cubic BaPbO$_{3}$ by SevenNet-0 (machine-learned potential) → bulk elastic modulus 98 GPa
AlN [Fm-3m] by GGA-PBE → bulk elastic modulus 253 GPa [lab value: bulk modulus 295 GPa (powder, diamond anvil cell equation of state)]
HfWO$_{4}$ [P4/mmm, tetragonal] by BLYP → bulk elastic modulus 249 GPa
ordered Li$_{3}$P$_{0.5}$As$_{0.5}$ [P4/mmm, tetragonal] by PET-OMAD-S (machine-learned potential) → bulk elastic modulus 36 GPa
HgCdSeTe [R3m] by PBE+D3(BJ) → bulk elastic modulus 43 GPa
Ti$_{3}$VC$_{2}$N$_{2}$ [R-3m, rhombohedral] by GFN1-xTB (tight binding) → bulk elastic modulus 245 GPa
SrLa [R-3m] by AM05 → bulk elastic modulus 22 GPa
HfPtS4 [P2/m] by MACE-MPA-0+D3(BJ) (machine-learned potential) → bulk elastic modulus 50 GPa
2H-CuGaO$_{2}$ [P6$_{3}$/mmc, hexagonal] by PET-OMAD-S (machine-learned potential) → bulk elastic modulus 162 GPa [lab value: CuGaO2 (delafossite, R-3m): bulk modulus 202 GPa (powder)]
HfCrN$_{2}$ [P3m1, trigonal] by PET-OMat-S (machine-learned potential) → bulk elastic modulus 131 GPa
LaRu$_{3}$Pb$_{2}$ [P6/mmm, hexagonal] by SevenNet-l3i5 (machine-learned potential) → bulk elastic modulus 127 GPa
ordered Hf$_{0.5}$Zr$_{1.5}$CN [Cm, monoclinic] by PET-MAD-S 1.6 (machine-learned potential) → bulk elastic modulus 222 GPa